Simulation summary

Hf3TiPd2 in P4mm, neutral Pd vacancy (8-fold site), 24-atom cell by SOGGA -> electronic DOS in a window of about ±0.4 eV centered on the Fermi energy 0.781 states/eV per atom
CsPbInCl6 in P312 by HSE06 -> calculated max. energy gap near EF 4.590 eV, calculated HOMO-LUMO energy gap ΔEHL 4.590 eV
Sr3Zn8Ga3 in P-1, v_Ga^{×} (5-fold site), 28-atom cell, chemical potentials of the pure elements by PBEsol -> defect formation enthalpy ΔHf 1.20 eV
SnZn3S4 in P-43m by r2SCAN -> ρ 4.044 g cm⁻³, average nearest-neighbour interatomic distance 2.421 Å, a-axis length 5.667 Å, mean interatomic distance between zinc and its 4 nearest neighbouring atoms 2.379 Å
Cs2ZrCl4Br2 in C2/m by PBEsol (remark: doubtful) -> average electron effective mass 2.06 m_e
Zr3Ti2Ag (101) in P4/mmm, 11.9 Å thick film by r2SCAN -> average nearest-neighbour interatomic distance 2.917 Å, slab thickness between the outermost nuclei 10.65 Å, shortest interatomic distance d_min 2.795 Å
Pd2AsTe (010) in P21/c, 16.1 Å thick film by PBEsol -> electronic DOS in a window of about ±0.2 eV centered on the Fermi energy 0.506 states/eV per atom
Au7Ag5 in C2/m, v_Ag^{×} (next to 4 Ag and 8 Au), 36-atom host supercell by r2SCAN -> electronic DOS in a window of about ±0.4 eV centered on the Fermi energy 0.252 states/eV per atom
Pt2Ni5 in C2/m, (001) surface, 11.3 Å film by HSE06 (remark: doubtful: it includes the strain energy of another functional's geometry) -> specific surface energy 1.77 J/m2
Sc3CoIn in P63/mmc by r2SCAN -> a-axis length 6.891 Å, c 5.088 Å
Ba3Rh7B2 in C2/m by r2SCAN -> a-axis length 9.763 Å, b 5.637 Å, c 8.285 Å
WMnPd14 in P4/mmm, W_Pd^{×} (site 4 of 5), 32-atom cell, chemical potentials of the pure elements by MACE-MPA-0 (machine-learned potential) -> defect formation enthalpy ΔHf 0.04 eV
Sr3AsSb (100) in Pmmn, 9.5 Å thick film by mBEEF -> valence band maximum below the vacuum level 3.28 eV
HfTa2NbC4 in R3m, W_Hf, site fraction 1/4 by r2SCAN -> electronic DOS in a window of about ±0.4 eV centered on the Fermi energy 0.301 states/eV per atom
PtTeSe4 in C2/m, freestanding sheet, thickness 1 layer by HSE06+D3(BJ) -> valence band maximum below the vacuum level 5.60 eV
Zn2Pt3Si in R-3m by PBEsol -> atomic volume 15.2 Å3/atom
Ag2SnSTe2 in Cmc21 by r²SCAN+D3(BJ) (remark: doubtful: the gap is so narrow that the bands may be inverted) -> directionally averaged hole effective mass (harmonic mean) 0.885 m_e
Hf4O in Fdd2 by r²SCAN+rVV10 -> calculated VBM–CBM gap 0.00 eV
PbSi2C3 in P3m1, P_Si (site 1 of 4), site fraction 1/12 by PBEsol -> optical reflectivity at a wavelength of 589 nm 27.82 %, refractive index at 589 nm 3.205, k at 589 nm 0.285, refractive index at 193 nm 2.493, k at 193 nm 2.782
SrPd2P4 (100) in I4/mmm, 13.8 Å thick film by HISS (remark: doubtful: it includes the strain energy of another functional's geometry) -> specific surface energy 0.49 J/m2
CsK2Br3 (010) in Immm, 13.7 Å thick film by PBEsol+D3(BJ) -> electron affinity 1.61 eV
Fe2Pd8Sb in C2/m, (110) surface, 7.6 Å film by HSE06 -> work function Φ 4.49 eV
Ta3NbV6Si6 in Amm2 by r²SCAN+SOC -> electronic DOS in a window of about ±0.4 eV centered on the Fermi energy 0.608 states/eV per atom
In2GaAs2Sb in P1, v_Sb^{×} (next to 1 Ga and 3 In), 36-atom host supercell by r2SCAN -> average nearest-neighbor outward relaxation at the defect site -0.276 Å, maximum atomic displacement in the host lattice 0.712 Å
BaZnGe, (11-20)-oriented film, ~9 Å thick, outermost Ba replaced by Ca by r²SCAN-L -> valence band maximum below the vacuum level 3.87 eV
In5Al in Cmmm by PBEsol -> atomic volume 24.2 Å3/atom
SrMgSe2 in R-3m by PBEsol+D3 (remark: without LO-TO splitting) -> ω_max(Γ) 268 cm-1
Nb2TiSe6 in C2/m by rVV10 -> bulk modulus 42 GPa
TiVNi2Ge4 in I4/mmm by PBEsol -> electronic DOS in a window of about ±0.4 eV centered on the Fermi energy 0.711 states/eV per atom
YMnGe in Pnma by MS1 -> electronic DOS in a window of about ±0.4 eV centered on the Fermi energy 0.658 states/eV per atom, maximum atom-resolved spin moment 3.560 μ_B
SnReS4 in Pmma, freestanding sheet, thickness 1 layer by rev-vdW-DF2 -> cleavage energy Ecl 0.86 J/m2
Li3TaO4 in I-43m by PBEsol -> calculated max. energy gap near EF 4.371 eV, calculated HOMO-LUMO energy gap ΔEHL 4.371 eV; vs expt.: Li3TaO4 (alloy, Fm-3m): band gap = 4.65 eV